{"formula": "SrLa2Ag3Au3", "sg": "P-62m", "xc": "PET-OMat-S (machine-learned potential)", "elastic stiffness constant C44 [GPa]": 14.50, "Poisson's ratio (Voigt–Reuss–Hill average)": 0.395, "longitudinal sound velocity v_l (polycrystalline) [km/s]": 2.793, "shear sound speed (polycrystalline) [km/s]": 1.164, "Debye temperature (elastic) [K]": 133.4}
{"formula": "Cu2MnHfS4", "sg": "I-42m", "case": "+2% biaxial strain in the (010) plane", "xc": "HSE06", "unit-cell edge length a [Å]": 8.029, "b-axis length [Å]": 7.726, "c [Å]": 10.97, "calculated density [g/cm^3]": 4.772, "average nearest-neighbor distance [Å]": 2.383, "shortest Hf nearest-neighbour distance [Å]": 2.408}
{"formula": "trigonal SrAg2O2", "sg": "P-3m1", "xc": "PBEsol", "bulk modulus B [GPa]": 98}
{"formula": "Mg3RuPd2InPb2", "sg": "Amm2", "xc": "BEEF-vdW", "mean atomic volume [A^3/atom]": 20}
{"formula": "tetragonal NbBiO4", "sg": "I41/a", "xc": "CHGNet 0.3.0 (machine-learned potential)", "mean atomic volume [A^3/atom]": 14, "experiment": "NbBiO4 (P-1): volume 13.55 Å³/atom (diffraction)"}
{"formula": "monoclinic MnCu2SiS3Se", "sg": "Cm", "xc": "HSE06", "highest spin moment of any atom [μB]": 4.460}
{"formula": "tetragonal Ni2PdMoGe2", "sg": "P4mm", "xc": "rMS-RPBEl", "calculated E_gap [eV]": 0.0}
{"formula": "monoclinic InTlK4Cl6", "sg": "C2/m", "xc": "HSE06", "unit-cell edge length a [Å]": 7.821, "b-axis length [Å]": 13.61, "c [Å]": 7.822, "calculated density [g/cm^3]": 2.912, "average nearest-neighbor distance [Å]": 3.171, "β angle of the conventional unit cell [deg]": 109.4}